Within DFT (PBEsol), monoclinic La$_{4}$Se$_{3}$SPo$_{2}$ [#8] is found to have a longitudinal sound velocity v$_{l}$ (polycrystalline) of 3.460 km s⁻¹, a transverse elastic wave velocity in the polycrystal of 1.743 km s⁻¹ and a Θ$_{D}$ (elastic) of 183.8 K.

Zn3HgS4 [P-43m] was studied in DFT (PBEsol), where its ΔE$_{f}$ equals -0.66 eV/atom.

tetragonal W$_{4}$MoC$_{4}$ [#87] was studied in hybrid DFT (HSE06), where its atomic volume equals 10.9 Å3/atom.

Within DFT (r2SCAN), trigonal CsAgPbF$_{6}$ [#149] is found to have a static k value of 6.3.

Within N12, monoclinic Sr$_{2}$Zn$_{2}$In$_{2}$GaSn$_{3}$ [#5] is found to have a ΔE$_{f}$ of -0.26 eV/atom.

Within r2SCAN+rVV10, W3SnSe4Te4 [Pmm2] is found to have a lowest zone-center optical phonon frequency (negative if imaginary) of 19.99 cm-1.

orthorhombic Zn$_{4}$STe$_{3}$ [#38] was studied in DFT (PBEsol) (remark: without LO-TO splitting), where its ω$_{max}$(Γ) equals 267 cm-1.

Experimentally, TiRuSi (Ima2) has a volume of 14.16 Å³/atom (diffraction). hexagonal TiRuSi [#189] was studied in PET-OMat-S (machine-learned potential), where its atomic volume equals 14.4 Å3/atom.

Within MACE-MPA-0 (machine-learned potential), rhombohedral YCd$_{2}$SbO$_{6}$ [#146] (+0.75% shear strain between [0001] and [11-20]) is found to have a ΔE vs. the undeformed cell of 0.148 meV per atom and a shear stress σ$_{s}$ of 0.466 GPa.

2H-WS$_{2}$ [#194] (+0.75% uniaxial strain along [11-20]) was studied in PET-OMat-S+D3(BJ) (machine-learned potential), where its ΔE vs. the undeformed cell equals 0.687 meV per atom and its uniaxial stress σ (positive in tension) equals 1.626 GPa.

triclinic Mg$_{4}$Cd$_{2}$TeSe$_{5}$ [#1] was studied in MACE-MPA-0 (machine-learned potential), where its atomic volume equals 29.2 Å3/atom.

Within hybrid DFT (HSE06), hexagonal ScIrGa [#187] is found to have a bulk modulus of 154 GPa.

Within PET-MAD-S 1.6 (machine-learned potential), BaMg2Bi2 [I4/mmm] is found to have a bulk modulus of 31 GPa.

trigonal CaIr$_{2}$O$_{6}$ [#162] (on the lattice of BaIr2O6) was studied in rSCAN, where its density of states within about 0.2 eV of the Fermi energy equals 0.523 states/eV per atom, its DOS spin polarization near E$_{F}$ equals -94.76 % and its maximum site-projected spin moment equals 1.091 μ_B.

Within DFT (PBEsol), Ti3MoNi2 [P4/mmm] is found to have a ΔE$_{f}$ of -0.31 eV/atom.

Within hybrid DFT (HSE06), hexagonal Hf$_{2}$S [#194] (-1.2% uniaxial strain along [11-20]) (remark: without LO-TO splitting) is found to have an ω$_{max}$(Γ) of 327 cm-1.

monoclinic RhTeS$_{2}$ [#12] (+2.4% biaxial strain in the (001) plane, other dimensions held) was studied in r2SCAN+SOC, where its density of states within about 0.2 eV of the Fermi energy equals 0.316 states/eV per atom, its average band velocity magnitude at E$_{F}$ equals 5.628 10⁵ m/s, its ΔE vs. the undeformed cell equals 14.94 meV per atom and its ⟨σ$_{∥}$⟩ (tension positive) equals 4.427 GPa.

tetragonal YLuV$_{2}$Se$_{8}$ [#82] (+1.5% biaxial strain in the (001) plane) was studied in PET-MAD-S 1.6 (machine-learned potential), where its ΔE vs. the undeformed cell equals 3.316 meV per atom and its ⟨σ$_{∥}$⟩ (tension positive) equals 1.427 GPa.

Within optB88-vdW, tetragonal YRh$_{2}$Sn [#139] is found to have a ΔE$_{f}$ of -0.70 eV/atom.

Sn2Cd2SSe3 [R3m] (on the lattice of Sn2Ge2SSe3) was studied in DFT (r2SCAN), where its average nearest-neighbor distance equals 2.781 Å and its avg. NN distance at the Cd site (6 neighbors) equals 2.879 Å.

Within DFT (PBEsol), orthorhombic Al$_{6}$AsSb$_{5}$ [#25] is found to have an atomic volume of 28.0 Å3/atom.

tetragonal CoCuAl [#107] (-3.6% uniaxial strain along [110]) was studied in hybrid DFT (HSE06), where its calculated band gap equals 0.00 eV.

tetragonal Ni$_{2}$VSi$_{3}$ [#115] was studied in DFT (r2SCAN), where its atomic volume equals 13.2 Å3/atom.

Within EAM (force field), tetragonal CoNiCu$_{4}$ [#123] (remark: without LO-TO splitting) is found to have an ω$_{max}$(Γ) of 293 cm-1.

Within DFT (r2SCAN), orthorhombic CsVTe$_{3}$ [#20] (remark: without LO-TO splitting) is found to have an ω$_{max}$(Γ) of 302 cm-1.

cubic Mn$_{2}$CrSn [#216] was studied in DFT (r2SCAN), where its lowest zone-center optical phonon frequency (negative if imaginary) equals 148.2 cm-1.

rhombohedral TaV$_{2}$C$_{2}$ [#166] was studied in hybrid DFT (HSE06), where its calculated band gap equals 0.00 eV.

tetragonal NaBaTa$_{2}$O$_{6}$ [#123] was studied in WC, where its density of states within about 0.2 eV of the Fermi energy equals 0.168 states/eV per atom.

Within DFT (r2SCAN), rhombohedral SrPb$_{3}$S$_{4}$ [#166] (+1% uniaxial strain along [1-100]) is found to have a calculated direct gap E$_{g}$,dir of 1.235 eV.

Within HSE12s, orthorhombic TaTiV$_{2}$N$_{4}$ [#25] is found to have a density of states within about 0.2 eV of the Fermi energy of 0.395 states/eV per atom.

Within SCAN, tetragonal CaLa$_{2}$Cu [#99] (remark: doubtful: it includes the strain energy of another functional's geometry) is found to have a ΔE$_{f}$ of -0.04 eV/atom.

Within DFT (LDA), tetragonal Ti$_{2}$Au$_{3}$Ag [#99] is found to have a calculated band gap of 0.00 eV.